{"formula": "SrPtSO₆", "sg": "P312, #149", "xc": "BEEF-vdW", "remark": "without LO-TO splitting", "highest zone-center phonon [cm-1]": 706}
{"formula": "CaBeF4", "sg": "I41/a", "xc": "DFT-PBEsol", "remark": "without LO-TO splitting", "highest zone-center phonon [cm-1]": 769}
{"formula": "Ca₂Co₂BSi", "sg": "Immm, #71", "case": "-3% biaxial strain in the (100) plane, other dimensions held", "xc": "DFT (r2SCAN)", "remark": "without LO-TO splitting", "highest zone-center phonon [cm-1]": 908}
{"formula": "Zr₃HfCN₃", "sg": "P4mm, #99", "xc": "DFT-PBEsol", "remark": "without LO-TO splitting", "highest zone-center phonon [cm-1]": 570}
{"formula": "Ga₆AlAs₇", "sg": "I4̄m2, #119", "xc": "DFT-PBEsol", "remark": "without LO-TO splitting", "highest zone-center phonon [cm-1]": 379}
{"formula": "ScMnAsO", "sg": "P4/nmm", "xc": "hybrid DFT (HSE06)", "remark": "without LO-TO splitting", "highest zone-center phonon [cm-1]": 491}
{"formula": "LaIrAs", "sg": "I4₁md, #109", "xc": "PET-MAD-S 1.6 (machine-learned potential)", "remark": "without LO-TO splitting", "highest zone-center phonon [cm-1]": 229}
{"formula": "SrV₂O₆", "sg": "C2/m, #12", "case": "+2.4% biaxial strain in the (010) plane, other dimensions held", "xc": "DFT-PBEsol", "remark": "without LO-TO splitting", "highest zone-center phonon [cm-1]": 923}
{"formula": "Mg₂Hf₂Zr", "sg": "I4/mmm, #139", "xc": "PET-OMAD-S (machine-learned potential)", "remark": "without LO-TO splitting", "highest zone-center phonon [cm-1]": 242}
{"formula": "MnFe₂Co₃", "sg": "P4/mmm, #123", "case": "-1.2% biaxial strain in the (110) plane", "xc": "MEAM (force field)", "remark": "without LO-TO splitting", "highest zone-center phonon [cm-1]": 297}
{"formula": "Cr3Si-type V₃Pt", "xc": "DFT-PBEsol", "remark": "without LO-TO splitting", "highest zone-center phonon [cm-1]": 294}
{"formula": "stannite-type Cu₂ZnSnS₄", "case": "+2.25% uniaxial strain along [100], other dimensions held", "xc": "DFT-PBEsol", "remark": "without LO-TO splitting", "highest zone-center phonon [cm-1]": 332, "experiment": "unstrained Cu2ZnSnS4 (I-4): highest zone-centre phonon = 352 cm⁻¹ (single crystal, polarised Raman scattering)"}
{"formula": "TaB", "sg": "Cmcm, #63", "case": "+1.5% uniaxial strain along [001]", "xc": "optB88-vdW", "remark": "without LO-TO splitting", "highest zone-center phonon [cm-1]": 559}
{"formula": "BeIn₂SnAs₂P₂", "sg": "C2, #5", "case": "at 3 GPa", "xc": "DFT-PBEsol", "remark": "without LO-TO splitting", "highest zone-center phonon [cm-1]": 585}
{"formula": "LaNiCu2", "sg": "R3m", "xc": "DFT-PBEsol", "remark": "without LO-TO splitting", "highest zone-center phonon [cm-1]": 252}
{"formula": "MgCdH₂O₂F₂", "sg": "Pm, #6", "xc": "SevenNet-0 (machine-learned potential)", "remark": "without LO-TO splitting", "highest zone-center phonon [cm-1]": 3520}
{"formula": "ordered InP₀.₂Sb₀.₈", "sg": "R3m, #160", "xc": "DFT (r2SCAN)", "remark": "without LO-TO splitting", "highest zone-center phonon [cm-1]": 297}
{"formula": "VMn₃Ga₂C₂", "sg": "P3m1, #156", "xc": "DFT (r2SCAN)", "remark": "without LO-TO splitting", "highest zone-center phonon [cm-1]": 636}
{"formula": "Cs₄BeAs₂", "sg": "R3̄m, #166", "case": "on the lattice of Cs4BeP2", "xc": "DFT-PBEsol", "remark": "without LO-TO splitting", "highest zone-center phonon [cm-1]": 801}
{"formula": "ordered Hg₀.₅Cd₀.₅Te", "sg": "Cm, #8", "xc": "Stillinger-Weber (force field)", "remark": "without LO-TO splitting", "highest zone-center phonon [cm-1]": 196}
{"formula": "ZnO", "sg": "P3m1", "xc": "DFT-PBEsol", "remark": "without LO-TO splitting", "highest zone-center phonon [cm-1]": 539, "experiment": "ZnO (P63mc): highest zone-centre phonon = 551.7 cm⁻¹ (single crystal, 10 K, inelastic neutron scattering)"}
{"formula": "BaHgAsH", "sg": "P4/nmm, #129", "case": "-1.5% biaxial strain in the (001) plane, other dimensions held", "xc": "DFT-PBEsol", "remark": "without LO-TO splitting", "highest zone-center phonon [cm-1]": 803}
{"formula": "In4N3Sb", "sg": "R3m", "xc": "DFT (r2SCAN)", "remark": "without LO-TO splitting", "highest zone-center phonon [cm-1]": 604}
{"formula": "LiIrTe₂", "sg": "P3̄m1, #164", "case": "+2.25% shear strain between [11-20] and [1-100]", "xc": "DFT (r2SCAN)", "remark": "without LO-TO splitting", "highest zone-center phonon [cm-1]": 251}